SevenNet-l3i5 (machine-learned potential) gives Ag₂La₂O₅ (C2/m, #12) ((100)-plane biaxial strain: -3%) (remark: without LO-TO splitting) a highest-frequency Γ mode without LO–TO splitting of 583 cm⁻¹. PET-OMat-S+D3(BJ) (machine-learned potential) gives Ba2TcH7 (Cm) (+6.75% shear strain between [001] and [010]) (remark: without LO-TO splitting) a highest-frequency Γ mode without LO–TO splitting of 1967 cm⁻¹. LDA gives Cu₂GaTi (P4/mmm, #123) (remark: without LO-TO splitting) a highest-frequency Γ mode without LO–TO splitting of 290 cm⁻¹. r2SCAN predicts that 4H-silicon carbide ((101̄0)-plane biaxial strain: +0.5%) (remark: without LO-TO splitting) has a highest-frequency Γ mode without LO–TO splitting of 918 cm⁻¹. Experimentally, unstrained SiC (3-layer polytype, F-43m) has a highest zone-centre phonon of 795 cm⁻¹ (Raman). MACE-MPA-0 (machine-learned potential) gives MgMnP (P4/nmm, #129) (remark: without LO-TO splitting) a highest-frequency Γ mode without LO–TO splitting of 284 cm⁻¹. rVV10 predicts that silicon phosphide (R3m, #160) (remark: without LO-TO splitting) has a highest-frequency Γ mode without LO–TO splitting of 525 cm⁻¹. As measured, SiP (Cmc21) has a highest zone-centre phonon of 554 cm⁻¹ (polarised Raman). PET-OMat-S (machine-learned potential) gives AgAl₃Ti₂ (Cmmm, #65) ((010)-plane biaxial strain: +1.5%) (remark: without LO-TO splitting) a highest-frequency Γ mode without LO–TO splitting of 315 cm⁻¹. r2SCAN gives AlBiGaP (Pmm2, #25) (remark: without LO-TO splitting) a highest-frequency Γ mode without LO–TO splitting of 383 cm⁻¹. HSE12 gives Ba₅In (P4/mmm, #123) ((100)-plane biaxial strain: +2.4%) (remark: without LO-TO splitting) a highest-frequency Γ mode without LO–TO splitting of 76 cm⁻¹. PBEsol gives AlGaP₃Tl (P3m1, #156) (remark: without LO-TO splitting) a highest-frequency Γ mode without LO–TO splitting of 433 cm⁻¹. r2SCAN predicts that tribarium diantimonide (P3̄m1, #164) (remark: without LO-TO splitting) has a highest-frequency Γ mode without LO–TO splitting of 111 cm⁻¹. HSE06 gives Cs₂F₆MoNa (Fm3̄m, #225) (remark: without LO-TO splitting) a highest-frequency Γ mode without LO–TO splitting of 506 cm⁻¹.